{"compound": "BN (boron nitride)", "space_group": "P-6m2", "system": "-1.6% biaxial strain in the (0001) plane", "method": "GW (G0W0 from PBE)", "calculated energy band gap [eV]": 6.08, "experiment": "unstrained BN (P-6m2): optical gap 6.04 eV (deep-UV cryogenic micro-photoluminescence of the exciton)"}
{"compound": "Ni3Cu3Sn2", "space_group": "Pm", "system": "-1% uniaxial strain along [001]", "method": "GGA-PBE", "length of lattice vector a [Å]": 5.364, "unit cell dimension b [Å]": 4.329, "c-axis lattice parameter [Å]": 5.356, "calculated density [g/cc]": 9.178, "average distance from each atom to its closest neighbor [Å]": 2.574, "shortest Sn nearest-neighbour distance [Å]": 2.644}